DFT results

xenotime YPO₄; rVV10; formation energy: -3.16 eV/atom
tetragonal Na₃PS₄ in No. 114; rev-vdW-DF2 (remark: without LO-TO splitting); maximum zone-center phonon frequency (no LO-TO splitting): 536 cm-1; vs observed: highest zone-centre phonon 570 cm⁻¹ (powder, 100 K, Raman)
rock-salt NbC in No. 225; revPBE+D3 (remark: the same as its TO mode, since it is a metal in this method); LO phonon frequency at Γ: 556 cm-1
matlockite-type PbBrF; r2SCANh; calculated E_g (direct): 3.56 eV
o-Fe₇C₃ in No. 62; HSE06+D3; spin magnetic moment μ_S on the iron atom: 3.12 μ_B
Ta₄AlC₃ in No. 194; r2SCAN+D3 (remark: the same as without the splitting, since it is a metal in r²SCAN+D3); highest Γ-point phonon frequency including LO-TO splitting: 724 cm-1
monoclinic Fe₄Al₁₃; BEEF-vdW; v_L: 7.63 km/s; transverse elastic wave velocity: 4.46 km/s; Debye temperature: 605 K
Bi2Mo3O12 in P21/c; r2SCAN; ε_inf: 5.06